Computed values

| Crystal | Symmetry | measured | Theory | Average volume per atom [Å^3/atom] |
|---|---|---|---|---|
| LiBaMn3N3 | #129 | - | r²SCAN+rVV10 | 12.7 |
| CrVTeBr3 | #25 | - | r²SCAN+U+rVV10 | 26.5 |
| KCr4O8 | #87 | - | r²SCAN | 10.7 |
| pyrochlore Cd2Os2O7 | - | - | r²SCAN | 12.0 |
| LiCrMnGe | #216 | - | r²SCAN | 14.0 |
| UNi2Sn | #225 | volume 17.05 Å³/atom (diffraction) | r²SCAN | 17.1 |
| KMnFeO4 | #7 | - | r²SCAN+U | 13.7 |
| PdSe2I6 | P-1 | - | r²SCAN+rVV10 | 36.7 |
| GdFeSi2 | #63 | - | r²SCAN | 17.0 |
| cubic perovskite NaMgF3 | - | NaMgF3 (Pnma): volume 11.29 Å³/atom (300 K, diffraction) | r²SCAN | 11.8 |
| La2Ac2N2Te3 | #12 | - | r²SCANh | 30.6 |
| SrCaTiO4 | #129 | - | r²SCAN | 13.0 |
| KNi2As2 | #164 | - | r²SCAN | 20.2 |
| C4H10O3Se3 | P1 | - | r²SCAN+D3 | 12.2 |
| KRh2P2 | I4/mmm | volume 19.59 Å³/atom (diffraction) | DFT-LDA | 18.7 |
| Na4VO4Cl | #2 | - | GGA-PBE | 15.8 |
| MoSCl | #2 | - | rev-vdW-DF2 | 19.4 |
| Hf5Re4Cu | #129 | - | r²SCAN | 17.3 |
| MgMoO3 | #9 | - | r²SCAN+U | 10.9 |
| RbKZnBr4 | Cmcm | - | r²SCAN | 37.7 |
| Ta4CoAs | #97 | - | r²SCAN | 15.9 |
| BaYFe4O7 | #4 | - | r²SCAN+U | 13.9 |
| Ra3CoO4 | #167 | - | r²SCAN | 20.3 |
| Y2NCl3 | #15 | Y2NCl3 (C2/m): volume 21.86 Å³/atom (diffraction) | HSE | 21.9 |